Computed values

| crystal | symmetry | system | theory | remark | result | lab value |
|---|---|---|---|---|---|---|
| orthorhombic SrYAl2 | No. 38 | - | DFT-HSE06 | doubtful: it relaxed to a cell whose proportions differ from the given one's by over 8% | density of states within about 0.2 eV of the Fermi level 0.518 states/eV per atom; mean Fermi velocity 3.377 10⁵ m/s; shear modulus (Hill average) 27.27 GPa; Young's modulus (Hill average) 66.90 GPa; Poisson's ratio (Hill average) 0.227; longitudinal speed of sound in a polycrystal 4.860 km/s | - |
| BaAgO4 | P-1 | - | DFT-HSE06 | - | computed band gap 2.21 eV | - |
| tetragonal ZnAg | No. 141 | - | HSE12s | - | volume 16.3 Å³ per atom | ZnAg (Pm-3m): volume 15.72 Å³/atom (diffraction) |
| hexagonal KSrCO3F | No. 187 | (0001) plane strained biaxially by -3% | GW (G0W0@PBE) | - | computed band gap 6.81 eV | unstrained KSrCO3F (P-6m2): optical gap 6.36 eV (single crystal, UV transmission cut-off wavelength) |
| orthorhombic CoNiSi2 | No. 26 | - | DFT-HSE06 | - | formation energy -0.44 eV per atom | - |
| orthorhombic TiRh5 | No. 65 | at 5 gigapascals | DFT-r2SCAN | - | lowest optical phonon at the zone centre (negative if imaginary) 142.0 cm⁻¹ | - |
| trigonal AlBiO4 | No. 152 | - | r²SCAN+D4 | without LO-TO splitting | highest zone-center phonon 856 cm⁻¹ | - |
| tetragonal CsMg2Cd2As3 | No. 99 | - | BLYP | - | computed band gap 0.90 eV | - |
| tetragonal TiNbCu | No. 129 | - | DFT-PBEsol | - | resistivity times mean free path, ρλ (along c) 15.91 10⁻¹⁶ Ω m² | - |
| tetragonal Cs2NaNbSe4 | No. 121 | - | SevenNet-0 (machine-learned potential) | - | elastic constant C44 3.34 GPa; Poisson's ratio (Hill average) 0.335 | - |
| AgCuCdSiTe4 | I-4 | - | CAM-B3LYP+SOC | - | volume 30.3 Å³ per atom | - |
| monoclinic ordered Ba0.5SrCa1.5SiCl2 | No. 5 | - | DFT-PBEsol | doubtful: it relaxed to a cell whose proportions differ from the given one's by over 8% | bulk modulus 26 GPa | - |